cubic LiAg2Ge (Fm-3m) by AM05 => average volume per atom 15.8 Å3/atom [expt.: volume 15.82 Å³/atom (diffraction)]
6H-SiC (P63mc), started as P63mc by LDA (remark: doubtful: it includes the strain energy of another functional's geometry) => ΔHf -0.30 eV atom⁻¹ [expt.: formation enthalpy -65.2 kJ/mol (6H, 298 K)]
cubic ZrAl3 by r2SCAN => D(E) averaged from about 0.2 eV below to about 0.2 eV above EF 0.424 states/eV per atom, modulus of rigidity (Hill average) 74.29 GPa, E_Hill 182.3 GPa, second-order elastic constant C11 196.7 GPa, second-order elastic constant C12 68.58 GPa, second-order elastic constant C44 82.03 GPa [expt.: ZrAl3 (tetragonal, I4/mmm): Young's modulus 196 GPa]
C (Fd-3m), +1.6% uniaxial strain along [001] by r2SCAN => min. optical phonon freq. at Γ (imag. as negative) 1299 cm-1
zinc blende ZnO, +2.4% strain applied along the [110] axis by PBEsol on HSE06 bands+SOC => one-third of the trace of the electron mobility tensor at 300 K 314.8 cm2/V·s, electron mobility along the stress direction at 300 K 328.2 cm2/V·s, μn (⊥ stress, avg., 300 K) 308.1 cm2/V·s [expt.: unstrained ZnO (adamantine, P63mc): electron mobility 200 cm²/(V s) (300 K, Hall mobility)]
4H-Au (P63/mmc) by PET-OMat-S (machine-learned potential) => modulus of rigidity (Hill average) 9.87 GPa, E_Hill 28.90 GPa, second-order elastic constant C11 149.0 GPa, second-order elastic constant C12 132.4 GPa, second-order elastic constant C13 120.6 GPa, second-order elastic constant C33 146.4 GPa [expt.: Au (Fm-3m): shear modulus 27 GPa (polycrystal, pure, annealed); Au (fcc, Fm-3m): Young's modulus 78 GPa]
trigonal CdMgSe2 (P3m1) by PET-OMAD-S (machine-learned potential) => average volume per atom 27.2 Å3/atom
hexagonal AgAl (P6_3/mmc) by PET-OMat-S (machine-learned potential) => average volume per atom 16.9 Å3/atom [expt.: AgAl (R-3m): volume 17.18 Å³/atom (diffraction)]
rock salt TiN (Fm-3m) by PBE => D(E) averaged from about 0.4 eV below to about 0.4 eV above EF 0.420 states/eV per atom
rhombohedral SnGeSSe (R3m) by PBEsol => calculated bandgap energy 0.15 eV
cubic Li8Te3S (Pm-3m) by PBEsol => effective mass of electrons 0.34 mₑ
orthorhombic Sn3SiO8 (Immm) by LDA => average volume per atom 10.8 Å3/atom
Na4HF3 (Pm-3m) by PBEsol => average volume per atom 12.6 Å3/atom
trigonal BeZnS2 (P3m1), +2% strain applied along the [0001] axis by LDA => orientationally averaged effective hole mass (harmonic average) 0.522 mₑ, ΔE vs. the undeformed cell 3.516 meV/atom, σ (uniaxial, tension positive) 3.587 GPa
tetragonal LiBeP (P4/nmm) by PET-OMAD-S (machine-learned potential) => second-order elastic constant C44 42.98 GPa, Hill-averaged Poisson ratio 0.191, speed of sound (longitudinal, polycrystalline) 7.661 km s⁻¹, vt (polycrystal) 4.734 km s⁻¹, elastic-constant Debye temperature TD 665.3 K
cubic Ag (Fm-3m), -0.75% equibiaxial strain in (001) by PBEsol (remark: doubtful: the k-mesh, or the interpolation on it, may be too coarse) => electron-phonon resistivity at 300 K 1.6 μΩ-cm [expt.: unstrained Ag (Fm-3m): resistivity 1.6 μΩ cm (300 K)]
hexagonal HfAl3B8 (P6/mmm) by PET-OMAD-S (machine-learned potential) => average volume per atom 8.8 Å3/atom
trigonal Al2PAs (P3m1) by PET-OMAD-S (machine-learned potential) => second-order elastic constant C44 31.26 GPa, Hill-averaged Poisson ratio 0.282, Vickers hardness HV from an empirical formula 5.705 GPa, speed of sound (longitudinal, polycrystalline) 6.372 km s⁻¹, vt (polycrystal) 3.510 km s⁻¹, elastic-constant Debye temperature TD 417.9 K
tetragonal B3N2P (I-4m2) by GW (G0W0 from PBEsol) => calculated minimum direct energy gap 2.534 eV
zinc-blende InP (F-43m) by WC => orientationally averaged effective hole mass (harmonic average) 0.108 mₑ [expt.: hole mass 0.64 m_e (density-of-states)]
Nb2AlC MAX phase (P63/mmc), at 2 GPa by PBEsol => D(E) averaged from about 0.2 eV below to about 0.2 eV above EF 0.390 states/eV per atom
L12 ScGa3 by PBEsol => average volume per atom 16.6 Å3/atom [expt.: volume 17.17 Å³/atom (diffraction)]
B1 CsF, external pressure of 6 GPa by GLLB-SC => effective mass of electrons 0.56 mₑ
InAlPAs (P3m1) by HSE06@PBE => calculated minimum direct energy gap 1.974 eV